Computed values

Calculations on HfZrCoP [No. 11] with PW91 yield an average DOS within approximately ±0.2 eV of the Fermi level of 0.772 states/eV per atom.
With DFT-PBEsol, we obtain for InNbTe4 [No. 74] an average DOS within approximately ±0.4 eV of the Fermi level of 0.562 states/eV per atom.
With DFT-PBE, we obtain for Mg2SnGeO6 [No. 146] (remark: doubtful: it includes the strain energy of another functional's geometry) a formation enthalpy of -2.01 eV atom⁻¹.
With PET-OMAD-S (machine-learned potential), we obtain for NaLiTaNbO6 [R3] (+1.5% biaxial strain in the (11-20) plane) a strain energy per atom of 3.426 meV/atom and an avg. in-plane stress (+ = tension) of 3.121 GPa.
With DFT-r2SCAN, we obtain for Hf4Zr2C3N3 [No. 8] ((010)-plane biaxial strain: +2.4%) an average DOS within approximately ±0.4 eV of the Fermi level of 0.222 states/eV per atom, a strain energy per atom of 23.47 meV/atom and an avg. in-plane stress (+ = tension) of 12.24 GPa.
With SevenNet-l3i5 (machine-learned potential), we obtain for CdZn3O4 [No. 8] a bulk modulus K of 119 GPa.
Calculations on NdFe4C4 [No. 86] with DFT-PBE yield a mean atomic volume of 10.0 A^3/atom.
Calculations on α-CoSO4 (under 4.5 GPa) with PBEsol+U yield a net spin moment of 0.50 μ_B/atom.
Calculations on In3AlO6 [R3] with DFT-PBE yield a calculated band-gap energy of 1.56 eV.
Calculations on NaAgO [No. 216] ((001)-plane biaxial strain: +1%) with DFT-PBEsol yield a lowest ω_opt(Γ) (< 0 if imaginary) of 102.9 1/cm.
With DFT-r2SCAN, we obtain for CaHf2O5 [No. 63] a calculated band-gap energy of 5.39 eV.
With WC, we obtain for MgCdHgO3 [No. 36] a calculated band-gap energy of 0.00 eV.
With DFT-PBEsol, we obtain for AuBiMo2O6 [No. 25] a D_calc of 8.947 g/cm³, a nearest-neighbor distance averaged over all atoms of 2.053 Å, a unit-cell parameter a of 3.594 Å, a cell parameter along the b axis of 7.570 Å, a c-axis lattice parameter of 4.733 Å and a mean distance between the molybdenum site and the 5 closest atoms of 1.969 Å.
With PET-OMat-S (machine-learned potential), we obtain for Hf2CrN3 [No. 139] (remark: without LO-TO splitting) a highest-frequency Γ mode without LO–TO splitting of 670 1/cm.
Calculations on TiSi [Cmmm] (-2.4% uniaxial strain along [001]) with DFT-PBEsol (remark: without LO-TO splitting) yield a highest-frequency Γ mode without LO–TO splitting of 380 1/cm.
With DFT-PBE, we obtain for tetragonal PbTiO3 a mean atomic volume of 14.1 A^3/atom. In the lab, PbTiO3 (P4mm) shows a volume of 12.63 Å³/atom (diffraction).
With DFT-r2SCAN, we obtain for Hf2ZrO6 [No. 164] (under 5 GPa) a hole effective mass (harmonic mean over directions) of 0.708 m0.
Calculations on TiGeSi [No. 15] ((001)-plane biaxial strain: +0.8%) with WC yield an average DOS within approximately ±0.2 eV of the Fermi level of 0.359 states/eV per atom.
Calculations on FeCoNi2 [No. 166] with DFT-PBE yield a net spin moment of 1.34 μ_B/atom.
With DFT-PBEsol, we obtain for Bi [P4/nmm] a mean atomic volume of 33.3 A^3/atom. In experiments on Bi (R-3m), the volume is 35.07 Å³/atom (78 K, diffraction).
Calculations on CaCd2Sb2 [No. 164] with PBE+D3 (remark: without LO-TO splitting) yield a highest-frequency Γ mode without LO–TO splitting of 171 1/cm.
With MACE-MPA-0 (machine-learned potential), we obtain for In5AlN5P [No. 156] a mean atomic volume of 16.5 A^3/atom.
Calculations on InGaAlP3 [No. 156] ((0001)-plane biaxial strain: +2%, cell clamped out of plane) with DFT-PBE yield an electron band mass of 0.12 m0.
Calculations on cubic SrTiO3 [Pm-3m] with PBE+U (remark: doubtful) yield a hole effective mass (harmonic mean over directions) of 1.167 m0.